Calculated properties

r²SCANh run on rock-salt indium(II) telluride finished: energy of formation = -0.4 eV/atom; vs experiment: InTe (I4/mcm): formation enthalpy -17.2 kcal/mol (298 K)
r²SCANh run on tetragonal Heusler SnFeRh2 finished: spin moment of Rh = 0.45 μB, spin moment of Fe = 3.54 μB
BLYP run on Li2MoO4 (lithium orthomolybdate) in R-3 finished: static permittivity = 6; vs experiment: static permittivity 5.5 (ceramic, microwave frequency)
r2SCAN run on EuGe2-type strontium digermanide finished: cohesive energy = 3.76 eV per atom
r2SCAN run on corundum-type vanadium trioxide in R-3c finished: cohesive energy = 6.21 eV per atom; vs experiment: cohesive energy 6.21 eV per atom (heats of formation)
AM05 run on skutterudite rhodium triantimonide finished: bulk modulus = 100 GPa; vs experiment: bulk modulus 95 GPa (skutterudite, powder, 298 K, Birch fit below 10 GPa, B0' fixed at 6, high-pressure XRD)
OFR2 run on orpiment (diarsenic trisulfide) in P21/c finished: energy of formation = -0.2 eV/atom; vs experiment: formation enthalpy -88.7 kJ/mol (orpiment, single crystal, 298 K)
rVV10 run on La2Zr2O7 (lanthanum zirconium oxide) in Fd-3m finished: volume = 15 Å³/atom; vs experiment: volume 14.26 Å³/atom (diffraction)